When orthorhombic MoNW (No. 74) is calculated with r2SCAN, the density of states within about 0.2 eV of the Fermi energy is 0.478 states/eV per atom.
When inverse Heusler Mn2CoGe (F-43m) is calculated with PBEsol (remark: doubtful), the mean atomic volume is 11 Å³ per atom.
When trigonal As₂Ga₃P (No. 156) ([0001], [11̄00] shear strain component = +2.25%) is calculated with MS2, the theoretical smallest direct gap is 0.934 eV.
We ran PBE on orthorhombic FeGeSn (No. 46) (spin-restricted) (remark: doubtful) and found that its density of states within about 0.4 eV of the Fermi energy is 0.971 states/eV per atom.
When NaI (Fm-3m) (-4.5% uniaxial strain along [111], other dimensions held) is calculated with HSEsol, the theoretical smallest direct gap is 4.622 eV. As measured, unstrained NaI (Fm-3m) has an optical gap of 5.6 eV (lowest absorption peak).
We ran PBE on trigonal CdHgS₄Zn₂ (No. 156) (+2% (0001) biaxial strain, out-of-plane dimension fixed) and found that its theoretical smallest direct gap is 0.667 eV.
When MnSO4 (Cmcm) (-0.75% biaxial strain in the (100) plane) is calculated with PBE, the conduction-band effective mass is 1.89 m_0.
When Mn2GeO5 (Cmc21) is calculated with PBE+U, the largest local magnetic moment (spin contribution) is 4.000 μ_B.
We ran PET-OMat-S (machine-learned potential) on orthorhombic Pt₂Si₃V (No. 26) and found that its E_form is -0.6 eV/atom.
We ran PBEsol+U on GeSiO4 (C2) and found that its theoretical smallest direct gap is 4.295 eV.
When triclinic Pt₂SSe₃ (No. 2) is calculated with PBE+D3(BJ), the density is 9.493 g/cm³, the average distance from each atom to its closest neighbor is 2.462 Å, the lattice parameter a is 6.069 Å, the cell length b is 6.089 Å and the lattice parameter c is 7.441 Å.
We ran LDA on K5AgS3 (P-62m) (-1.5% biaxial strain in the (0001) plane) and found that its mean atomic volume is 29 Å³ per atom.
When monoclinic Pd₃Pt₅Si₈ (No. 6) (-2% [001] uniaxial strain) is calculated with PBEsol, the lattice parameter a is 5.580 Å, the cell length b is 3.602 Å, the lattice parameter c is 11.69 Å, the density is 10.74 g/cm³, the average distance from each atom to its closest neighbor is 2.423 Å and the minimum distance from Pt to its nearest neighbors is 2.416 Å.
When trigonal BaNb₃O₉Sr₂ (No. 164) is calculated with SevenNet-0 (machine-learned potential), the Hill-averaged shear modulus GH is 70.23 GPa, the modulus of elasticity (Hill average) is 185.3 GPa, the c11 is 261.1 GPa, the c12 is 118.8 GPa, the c13 is 133.3 GPa and the c33 is 242.6 GPa.
We ran PBE on Fe2IrCo (Cmmm) and found that its density of states within about 0.2 eV of the Fermi energy is 0.832 states/eV per atom, its spin polarisation in the vicinity of the Fermi level is -20.86 % and its largest local magnetic moment (spin contribution) is 2.735 μ_B.
When hexagonal CoCu (No. 187) (-2.4% (112̄0) biaxial strain, out-of-plane dimension fixed) is calculated with MEAM (force field), the total energy per atom referenced to zero strain is 19.79 meV atom⁻¹ and the average of the two in-plane principal stresses (tension taken as positive) is -12.09 GPa.